Simulation summary

We ran DFT-HSE06 on ordered CuInSe0.5S1.5 [C2] and found that its calculated least direct gap is 1.18 eV, its calculated band gap with spin-orbit coupling is 1.17 eV, its density is 4.94 g/cm³ and its energy above competing phases is 4 meV/atom. Experiment gives CuInSe0.5S1.5 (alloy, I-42d) a band gap of 1.3 eV (film, spray pyrolysis). Experiment gives CuInSe0.5S1.5 (alloy, I-42d) a band gap of 1.33 eV (film, 295 K, optical transmission).

We ran r2SCAN+D4 on S1 Si1 [Cmc21] and found that its calculated least direct gap is 0.40 eV.